First-principles data

At the SevenNet-l3i5 (machine-learned potential) level, bcc Fe (Im-3m) (+1.5% biaxial strain in the (001) plane) shows a mean atomic volume of 11.6 Å^3/atom. When unstrained Fe (Im-3m) is measured, the volume is 11.73 Å³/atom (diffraction). At the MACE-MPA-0 (machine-learned potential) level, Pt4Ni4Ge3Si5 (Pm) shows a GH of 62.42 GPa, an isotropic Young's modulus in the Voigt–Reuss–Hill (VRH) scheme of 164.9 GPa, a Hill-averaged Poisson ratio of 0.321, a longitudinal wave velocity of the polycrystalline aggregate of 4.884 km s⁻¹, a transverse acoustic velocity vT in polycrystalline form of 2.506 km s⁻¹ and an elastic Debye temperature θD of 344.0 K.